Computed values

MoCr5 (space group C2/m) was studied in r2SCAN, where its calculated energy band gap equals 0.0 eV.
WNi2Cu (space group P4/mmm, no. 123) was studied in LDA, where its calculated energy band gap equals 0.0 eV.
MgCd3Hg2S6 (space group P3m1, no. 156) was studied in HISS+SOC, where its calculated energy band gap equals 1.8 eV.
Experiment gives unstrained Ni3Sn (P63/mmc) a band gap of 0 eV (metallic, no gap). Within revTPSS, Cu3Au-type Ni3Sn (+1.5% biaxial strain in the (001) plane) is found to have a calculated energy band gap of 0.0 eV.
Within HSE06, MgHf3O4 (space group Pm-3m, no. 221) is found to have a calculated energy band gap of 0.0 eV.
Cd4SSeTe2 (space group Amm2, no. 38) was studied in r²SCAN0, where its calculated energy band gap equals 2.2 eV.
YHSe2 (space group P2_1/m, no. 11) was studied in LDA, where its calculated energy band gap equals 1.6 eV.
Within r2SCAN, PtPd2In3 (space group P4/mmm, no. 123) is found to have a calculated energy band gap of 0.0 eV.